DFT results

crystal  space group  system  functional  result  measured
MnAlSi  P4/nmm  (001) facet  r2SCAN  work function φ 4.80 eV  -
Mg3As2I12  P622  -  HSE06  net spin moment 0.00 μB per atom  -
majindeite (Mg2Mo3O8)  -  temperature: 300  r2SCAN+U  r2SCAN+U Boltzmann-transport lattice thermal conductivity κ_l along the highest-κ direction at 300 K 22.03 W/m·K; r2SCAN+U BTE mean phonon thermal conductivity at 300 K neglecting phonon-isotope scattering 19.63 W/m·K; r2SCAN+U BTE 4ph share of heat-carrying phonon scattering at T = 300 K 1.7 %; phonon mean free path at 50% cumulative lattice thermal conductivity at 300 K (BTE, r2SCAN+U) 75.0 nm; r2SCAN+U phonon thermal conductivity in the a direction at 300 K from Boltzmann transport theory 22.03 W/m·K; r2SCAN+U phonon thermal conductivity in the b direction at 300 K from the Boltzmann transport equation 22.03 W/m·K  -
ZnGa2SnN4  I-4  -  r2SCAN  electronic contribution to the dielectric constant from r2SCAN 6.37  -
Zr3Pt3Sb4  I-43d  -  Boltzmann equation in r2SCAN  mean relative phonon linewidth at 300 K (BTE, r2SCAN) 1.13 %  -
As2Te  P-3m1  -  r2SCAN+D4  net spin moment 0.00 μB per atom  -
LiCu2AlS4  I-4  -  r2SCAN  crystal density 3.23 g/cc; formation energy ΔE_cp relative to the most competing phases 107 meV atom⁻¹; E_coh 3.87 eV atom⁻¹; total density of states (TDOS) at E_F 0.72 per eV per atom  -
Li2In4AlAs3Se4  I-4m2  -  TASK  calculated bandgap energy 1.53 eV  -
antiperovskite Sc3InB  Pm-3m  NM calculation  r2SCAN  calculated bandgap energy 0.00 eV  -
CaAlSiH  P3m1  -  r2SCAN  shear elastic modulus 43 GPa; Young's modulus (Y) 103 GPa  -
LiVAu6  Fm-3m  double counting: fixed, bands: r2scan, kelvin: 600  r2SCAN+DMFT at 600 K with a fixed double counting, paramagnetic, with an assumed rate for phonons  electrical resistivity at 600 K from dynamical mean-field theory 79 μΩ·cm; thermopower at 600 K from DMFT 4 μV/K  -
stannous selenide  P2_1/m  -  r2SCAN  bulk modulus 24 GPa  SnSe (GeS-type orthorhombic (Phase I), Pnma): bulk modulus 39.8 GPa (powder, 300 K, EOS fit to synchrotron XRD P-V data)
indium sesquiselenide  Cmc2_1  carriers: both  HSE06  min[E_VB1(k) − E_VB2(k)] for the top two valence bands near the VBM (HSE06) 0.13 eV; e–h direction contrast at the HSE06 level 7.0; average effective mass of the heavier carrier (HSE06) 0.71 mₑ  -
Fe3Rh  Fm-3m  (110) surface  r2SCAN  work function φ 4.74 eV  -
LaFeF6  R-3  -  r2SCAN+U  shear elastic modulus 40 GPa; Young's modulus (Y) 104 GPa  -
W5IrC4  P-6m2  -  r2SCAN  shear elastic modulus 256 GPa; Young's modulus (Y) 628 GPa  -